DFT results

## In$_{6}$As$_{4}$SbP [#156], SL with (m, n) = (1, 1)
DFT (PBEsol) results
mass density: 5.486 g/cm³
nearest-neighbor distance averaged over all atoms: 2.629 Å
unit-cell parameter a: 4.331 Å
c lattice constant: 21.27 Å
average nearest-neighbor distance around Sb (CN = 4): 2.763 Å
average nearest-neighbor distance around P (CN = 4): 2.598 Å

## Y$_{2}$PtAuZn$_{2}$ [#99], SL with (m, n) = (2, 2)
DFT (PBEsol) results
mass density: 10.17 g/cm³
nearest-neighbor distance averaged over all atoms: 2.822 Å
average nearest-neighbor distance around Pt (CN = 14): 3.085 Å
average nearest-neighbor distance around Au (CN = 14): 3.127 Å

## A15 Ta$_{3}$Sb
DFT-LDA results
mass density: 15.58 g/cm³
nearest-neighbor distance averaged over all atoms: 2.684 Å
unit-cell parameter a: 5.213 Å
average nearest-neighbor distance around Sb (CN = 12): 2.914 Å
experiment: a = 5.274 Å (295 K, powder XRD)

## VW [#123], SL with (m, n) = (3, 3)
DFT (PBE) results
mass density: 13.13 g/cm³
nearest-neighbor distance averaged over all atoms: 2.668 Å
unit-cell parameter a: 3.112 Å
c lattice constant: 9.194 Å
average nearest-neighbor distance around V (CN = 8): 2.653 Å
average nearest-neighbor distance around W (CN = 8): 2.711 Å

## PdRuFe4 [Cmme], 2 + 2 superlattice
DFT (PBE) results
mass density: 9.185 g/cm³
nearest-neighbor distance averaged over all atoms: 2.476 Å
unit-cell parameter a: 2.912 Å
unit-cell edge length b: 4.293 Å
c lattice constant: 24.93 Å
average nearest-neighbor distance around Ru (CN = 14): 2.747 Å

## HfZrSnSiO$_{8}$ [#25], SL with (m, n) = (2, 2)
DFT (r2SCAN) results
mass density: 6.280 g/cm³
nearest-neighbor distance averaged over all atoms: 1.836 Å
unit-cell parameter a: 6.711 Å
unit-cell edge length b: 6.714 Å
c lattice constant: 6.390 Å
average nearest-neighbor distance around Hf (CN = 4): 2.118 Å

## CeLaTa$_{2}$Se$_{2}$ [#99]
DFT (PBE) results
mass density: 8.486 g/cm³
nearest-neighbor distance averaged over all atoms: 2.880 Å
unit-cell parameter a: 3.994 Å
c lattice constant: 9.798 Å
average nearest-neighbor distance around Se (CN = 5): 2.922 Å

## dhcp Pd
DFT (PBE) results
mass density: 11.49 g/cm³
nearest-neighbor distance averaged over all atoms: 2.786 Å
unit-cell parameter a: 2.786 Å
c lattice constant: 9.157 Å
average nearest-neighbor distance around Pd (CN = 12): 2.792 Å
experiment: Pd (Fm-3m): density = 12.02 g/cm³ (at STP)

## In4P2SbAs [Pmm2], 1 + 1 superlattice
DFT (PBEsol) results
mass density: 5.274 g/cm³
nearest-neighbor distance averaged over all atoms: 2.608 Å
unit-cell parameter a: 4.301 Å
unit-cell edge length b: 8.626 Å
c lattice constant: 6.092 Å
average nearest-neighbor distance around As (CN = 4): 2.627 Å

## YNbN2Se [P-6m2]
DFT (PBEsol) results
mass density: 6.270 g/cm³
nearest-neighbor distance averaged over all atoms: 2.211 Å
unit-cell parameter a: 3.663 Å
c lattice constant: 13.17 Å
average nearest-neighbor distance around Se (CN = 6): 2.905 Å

## WMoSe2S2 [P3m1]
rev-vdW-DF2 results
mass density: 7.256 g/cm³
nearest-neighbor distance averaged over all atoms: 2.459 Å
unit-cell parameter a: 3.234 Å
c lattice constant: 12.68 Å
average nearest-neighbor distance around S (CN = 3): 2.419 Å

## Pt$_{2}$NiPdGe$_{4}$ [#4], SL with (m, n) = (2, 2)
DFT (PBE) results
mass density: 10.93 g/cm³
nearest-neighbor distance averaged over all atoms: 2.468 Å
unit-cell parameter a: 5.686 Å
unit-cell edge length b: 6.134 Å
c lattice constant: 7.373 Å
conventional unit-cell parameter β: 90.12 deg

## In$_{6}$AsPSb$_{4}$ [#156], SL with (m, n) = (1, 1)
DFT (PBEsol) results
mass density: 5.546 g/cm³
nearest-neighbor distance averaged over all atoms: 2.705 Å
unit-cell parameter a: 4.488 Å
c lattice constant: 22.00 Å
average nearest-neighbor distance around As (CN = 4): 2.688 Å
average nearest-neighbor distance around P (CN = 4): 2.647 Å

## cubic GaP
DFT (PBEsol) results
mass density: 4.165 g/cm³
nearest-neighbor distance averaged over all atoms: 2.354 Å
unit-cell parameter a: 5.435 Å
average nearest-neighbor distance around Ga (CN = 4): 2.354 Å
experiment: density = 4.13 g/cm³ (zincblende, 300 K), a = 5.451 Å (powder X-ray diffraction)

## LiAg$_{2}$Ge [#225]
DFT (PBEsol) results
mass density: 7.843 g/cm³
nearest-neighbor distance averaged over all atoms: 2.728 Å
unit-cell parameter a: 6.300 Å
average nearest-neighbor distance around Ge (CN = 8): 2.728 Å
experiment: a = 6.326 Å (diffraction)

## TaNbCS [Imm2]
DFT (PBE) results
mass density: 9.785 g/cm³
nearest-neighbor distance averaged over all atoms: 2.347 Å
unit-cell parameter a: 3.060 Å
unit-cell edge length b: 3.181 Å
c lattice constant: 11.09 Å
average nearest-neighbor distance around S (CN = 6): 2.487 Å